DFT results

InGa2AlO6 (space group P21/c)
functional: r2SCAN+rVV10
heat of formation: -2.4 eV atom⁻¹

AuCAs (space group P-1)
functional: r2SCAN+rVV10
D_calc: 9.54 g/cm^3
energy relative to competing phases: 66 meV/atom
cohesive energy: 4.81 eV atom⁻¹
density of states at the Fermi energy: 0.20 per eV per atom

SrRu2O6 (space group Pnma)
functional: r2SCAN
calculated band gap Eg: 0.5 eV
experiment: SrRu2O6 (P-31m): band gap = 0.4 eV (single crystal, 10 K, Ru L3 RIXS)

BiICl2 (space group Cmcm), (010) surface
functional: r2SCAN+rVV10
surface energy σ: 0.1 J/m^2

β-RhBi2
functional: r2SCAN+rVV10
atomic volume: 25 Å^3/atom
experiment: RhBi2 (P21/c): volume = 24.14 Å³/atom (diffraction)

Cr2PoTe2 (space group C2/c)
functional: r2SCAN with spin-orbit coupling in second variation
r2SCAN m_orb at the site with the largest local moment: 0.024 μB

MgBeC (space group P4/nmm)
functional: r2SCAN
rigidity modulus: 119 GPa
Young modulus: 279 GPa

Cu3Re2O10 (space group P-1)
functional: r2SCAN+U+rVV10
rigidity modulus: 13 GPa
Young modulus: 33 GPa

HfPdAuAl (space group P42/mmc), spin-restricted
functional: r2SCAN
compression modulus: 164 GPa

MnAuSi2 (space group P1)
functional: r2SCAN
D_calc: 9.31 g/cm^3
energy relative to competing phases: 81 meV/atom
cohesive energy: 4.12 eV atom⁻¹
density of states at the Fermi energy: 0.12 per eV per atom

KCu2H3S2O10 (space group C2/m)
functional: r2SCAN
largest site-resolved magnetic moment: 0.71 μB
saturation magnetization: 0.00 T
energy change from FM to the most stable non-FM ordering: -2 meV per magnetic atom

Ca2MnTc3O9 (space group Pnma)
functional: HSE06
atomic volume: 11 Å^3/atom